First-principles data

1. Sc-Ti compound ScTi (space group Pmma, No. 51): r²SCAN-L theoretical VBM–CBM gap 0.00 eV
2. AlGaPN (space group I-4m2, No. 119): optB88-vdW theoretical VBM–CBM gap 0.00 eV
3. Si4C3Ge (space group I-42m), -0.5% uniaxial strain along [110]: mBJ theoretical VBM–CBM gap 0.78 eV
4. VCrPt4 (space group Pmmm), +3% uniaxial strain along [010], other dimensions held: DFT-HSE06 theoretical VBM–CBM gap 0.00 eV
5. magnesium vanadium bromide (MgV2Br6) (space group C2/m, No. 12), on the lattice of MgV2Cl6: DFT (LDA) theoretical VBM–CBM gap 0.71 eV
6. CuSiO3 (space group Pmma), +1% biaxial strain in the (001) plane, other dimensions held: r²SCAN-L (remark: not the ground state) theoretical VBM–CBM gap 0.90 eV [observed: unstrained CuSiO3 (dehydrated dioptase, R-3): band gap = 3.52 eV (powder, 300 K, UV-VIS reflectance)]
7. Ba-Ir-Ni compound BaIr2Ni (space group R3m, No. 160): PBEsol+DMFT theoretical VBM–CBM gap 0.00 eV
8. ScPO4 (space group Cmmm, No. 65): QSGW theoretical VBM–CBM gap 4.64 eV [observed: ScPO4 (I41/amd): band gap = 7.2 eV]
9. potassium silver iridium hydride (K2AgIrH6) (space group P-3m1, No. 164): LDA+SOC theoretical VBM–CBM gap 2.28 eV
10. V-Ta compound VTa4 (space group R-3m, No. 166): DFT-HSE06 theoretical VBM–CBM gap 0.00 eV
11. LiH4WNS4 (space group I-4, No. 82): HSE06+D3(BJ) theoretical VBM–CBM gap 2.65 eV
12. ZnAlBTe4 (space group I-4, No. 82): DFT-HSE06 theoretical VBM–CBM gap 2.37 eV